Calculated properties

At the BEEF-vdW level, cubic double perovskite Ba$_{2}$ScTaO$_{6}$ shows an energy of formation of -3.29 eV/atom. According to PET-OMat-S (machine-learned potential), tetragonal TiIn$_{3}$ in No. 139 has a lowest optical phonon at the zone centre (negative if imaginary) of 73.85 cm⁻¹. According to r2SCAN, monoclinic Al$_{3}$GaS$_{4}$Te$_{2}$ in No. 8 has a mean electronic relative permittivity of 5.283 and a long-wavelength refractive index (mean over directions) of 2.298. According to r2SCAN, ZnO (+1% uniaxial strain along [11-20]) has a volume of 11.8 Å³/atom. In the lab, unstrained ZnO (P63mc) shows a volume of 11.80 Å³/atom (diffraction). According to LDA, hexagonal InGaSe$_{3}$ in No. 194 has an energy of formation of -0.36 eV/atom. According to HSE06, monoclinic Sr$_{2}$WO$_{5}$ in No. 15 (-1.2% biaxial strain in the (001) plane) has a lattice constant a of 11.24 Å, a lattice constant b of 5.633 Å, a lattice constant c of 7.726 Å, a density of 6.311 g/cm³, a mean distance to the nearest neighbour of 2.037 Å and a shortest distance from W to its first shell of neighbours of 1.879 Å. At the PET-OMAD-S (machine-learned potential) level, Nb4Au in I4/m shows an energy of formation of -0.05 eV/atom. According to PET-OMat-S (machine-learned potential), hexagonal MoGeSi in No. 189 (remark: without LO-TO splitting) has a top optical phonon of 386 cm-1. At the PBEsol level, Mg3HgS4 in P-43m (-1.5% uniaxial strain along [001]) shows an energy relative to the unstrained cell of 0.425 meV/atom and a uniaxial stress, positive in tension of -0.379 GPa. According to AM05, tetragonal WNi$_{3}$Zn$_{2}$ in No. 123 has a density of states within about 0.2 eV of the Fermi level of 0.527 states/eV per atom. According to HSEsol, orthorhombic CoPt in No. 51 has a volume of 13.7 Å³/atom. In the lab, CoPt (P4/mmm) shows a volume of 13.34 Å³/atom (diffraction). According to PBEsol, Ba2Cu2STeSe in Cm (remark: doubtful) has a mean electron mass of 0.54 m_e.